First-principles data

Within DFT-PBE, ErFeSi (Pnma, no. 62) is found to have a unit-cell edge length a of 6.838 angstrom, a unit cell dimension b of 4.189 angstrom and a lattice parameter c of 6.823 angstrom. Within DFT-PBEsol, AlFeLa2O6 (Fm-3m, no. 225) (at 12 GPa) (remark: doubtful: the cells may be in different spin or electronic states, so their differences needn't come from the stated change) is found to have a unit-cell edge length a of 7.418 angstrom, a volumetric mass density of 7.430 g/cm³, an average distance from each atom to its closest neighbor of 2.002 angstrom, a shortest center-to-vertex distance in the La coordination polyhedron of 2.623 angstrom, a maximum first-shell La–neighbour separation r_max of 2.623 angstrom and a dilatation ΔV/V of -9.741 %. AgErNi6O8 (R-3, no. 148) was studied in PBE+U, where its unit-cell edge length a equals 8.102 angstrom and its lattice parameter c equals 9.667 angstrom. Ge3Si2C (Imm2) (at 15 GPa) was studied in DFT-PBEsol, where its unit-cell edge length a equals 3.465 angstrom, its unit cell dimension b equals 3.564 angstrom, its lattice parameter c equals 15.21 angstrom, its volumetric mass density equals 5.057 g/cm³, its average distance from each atom to its closest neighbor equals 2.114 angstrom and its shortest center-to-vertex distance in the Si coordination polyhedron equals 1.948 angstrom. Ge4SSe2Te (Pm) was studied in rev-vdW-DF2, where its unit-cell edge length a equals 4.468 angstrom, its unit cell dimension b equals 3.919 angstrom, its lattice parameter c equals 11.02 angstrom, its volumetric mass density equals 5.233 g/cm³, its average distance from each atom to its closest neighbor equals 2.562 angstrom and its conventional unit cell angle β equals 90.66 deg. H2HgO4Si (Pmc2_1, no. 26) was studied in DFT-r2SCAN, where its unit-cell edge length a equals 2.865 angstrom, its unit cell dimension b equals 4.748 angstrom, its lattice parameter c equals 10.63 angstrom, its volumetric mass density equals 6.766 g/cm³ and its average distance from each atom to its closest neighbor equals 1.414 angstrom. CNTi2 (P3m1, no. 156) (+2.4% uniaxial strain along [0001]) was studied in DFT-PBE, where its unit-cell edge length a equals 3.021 angstrom, its lattice parameter c equals 15.24 angstrom, its volumetric mass density equals 5.035 g/cm³, its average distance from each atom to its closest neighbor equals 2.143 angstrom, its shortest center-to-vertex distance in the Ti coordination polyhedron equals 2.131 angstrom and its maximum first-shell Ti–neighbour separation r_max equals 2.187 angstrom. S2Te3Zn5 (R3m, no. 160) (-2.25% uniaxial strain along [1-100]) was studied in DFT-PBEsol, where its unit-cell edge length a equals 4.038 angstrom, its lattice parameter c equals 50.39 angstrom, its volumetric mass density equals 5.334 g/cm³, its average distance from each atom to its closest neighbor equals 2.430 angstrom, its shortest center-to-vertex distance in the Zn coordination polyhedron equals 2.309 angstrom and its maximum first-shell Zn–neighbour separation r_max equals 2.625 angstrom. Within DFT-PBE, Bi3In5 (I4/mcm, no. 140) (+0.75% uniaxial strain along [110]) is found to have a unit-cell edge length a of 8.453 angstrom, a lattice parameter c of 13.27 angstrom, a volumetric mass density of 8.417 g/cm³, an average distance from each atom to its closest neighbor of 3.262 angstrom, a shortest center-to-vertex distance in the In coordination polyhedron of 3.212 angstrom and a maximum first-shell In–neighbour separation r_max of 3.924 angstrom. Experimentally, unstrained Bi3In5 (tetragonal, I4/mcm) has a = 8.544, c = 12.68 Å. Within DFT-r2SCAN, Al6GaP7 (Cm, no. 8) (-2% biaxial strain in the (010) plane) is found to have a unit-cell edge length a of 16.53 angstrom, a unit cell dimension b of 3.924 angstrom, a lattice parameter c of 9.291 angstrom, a volumetric mass density of 2.665 g/cm³, an average distance from each atom to its closest neighbor of 2.339 angstrom and a shortest center-to-vertex distance in the Ga coordination polyhedron of 2.338 angstrom. Within DFT-PBE, MnOSZn (P3m1, no. 156) is found to have a unit-cell edge length a of 3.648 angstrom, a lattice parameter c of 5.817 angstrom, a volumetric mass density of 4.169 g/cm³, an average distance from each atom to its closest neighbor of 2.114 angstrom, a shortest center-to-vertex distance in the Mn coordination polyhedron of 2.155 angstrom and a maximum first-shell Mn–neighbour separation r_max of 2.155 angstrom. Within PBE+U, Ba3Ir2CoO9 (P63/mmc) is found to have a unit-cell edge length a of 5.788 angstrom and a lattice parameter c of 14.25 angstrom. Experiment gives it a = 5.764, c = 14.295 Å (6-layer polytype, 295 K, synchrotron powder XRD). Within DFT-PBE, Al2BLa (P6_222, no. 180) is found to have a unit-cell edge length a of 5.611 angstrom, a lattice parameter c of 8.260 angstrom, a volumetric mass density of 4.505 g/cm³ and an average distance from each atom to its closest neighbor of 2.434 angstrom. Within PBE+U, Nb2O6V (P4_2/mnm, no. 136) is found to have a unit-cell edge length a of 4.865 angstrom and a lattice parameter c of 9.227 angstrom. O9Pb3Ti2Zr (P4mm, no. 99) was studied in DFT-PBE, where its unit-cell edge length a equals 3.919 angstrom, its lattice parameter c equals 13.99 angstrom, its volumetric mass density equals 7.360 g/cm³ and its average distance from each atom to its closest neighbor equals 2.035 angstrom. NbO4Zr (P-4m2, no. 115) was studied in DFT-PBE, where its unit-cell edge length a equals 3.594 angstrom, its lattice parameter c equals 5.174 angstrom, its volumetric mass density equals 6.166 g/cm³ and its average distance from each atom to its closest neighbor equals 2.059 angstrom.